lithium aluminide in R-3m, Mg_Li center, +2% equibiaxial strain parallel to (111), Mg doping level 6.25% by PBEsol → D(E) averaged from about 0.4 eV below to about 0.4 eV above EF 0.215 states/eV per atom
germanium by PBE+D3 (remark: doubtful) → D(E) averaged from about 0.2 eV below to about 0.2 eV above EF 0.025 states/eV per atom
In2Ga2SSe3 in P3m1, As substituting for Se (site 3 of 3), 8.33% As by PBE+D3(BJ) → lattice parameter a 3.872 Å, c 15.97 Å, mean distance between the dopant and its 3 nearest neighbours 2.439 Å, ΔV/V (per-atom volumes) -0.662 %
AgSe in F-43m, (110) surface plane, 8.3 Å thin film by PBEsol → work function φ 5.68 eV
CrMoCN in P3m1 by PET-OMat-S (machine-learned potential) → B0 302 GPa
hafnium carbide in P63mc, (10-10) surface plane, 9.8 Å thin film by PBEsol → CBM depth below vacuum 3.39 eV
Ba3SrCa2Mo2O12 in P-4m2 by r²SCAN (remark: doubtful) → mh* (harmonic average over directions) 1.780 m_0
LiAg3 in Pm-3m by PET-MAD-S 1.6 (machine-learned potential) → formation energy -0.11 eV per atom
Hf2ZrSTe5 in Cm by r²SCAN+D3(BJ) → mean separation ⟨d⟩ between tellurium and its 3 closest neighbors 2.886 Å
YInSSe2, Ca_Y center in a sheet, 14.3% Ca doping by WC (remark: doubtful) → work function φ 7.06 eV
CuAu-ordered Al0.5In0.5As in P-4m2 by PBE+D3 → B0 62 GPa
YIr2Si2 in I4/mmm by r²SCAN → lattice parameter a 4.064 Å, c 9.926 Å; vs expt.: a = 4.048 Å (ThCr2Si2-type (low-temperature polymorph), 300 K, powder XRD)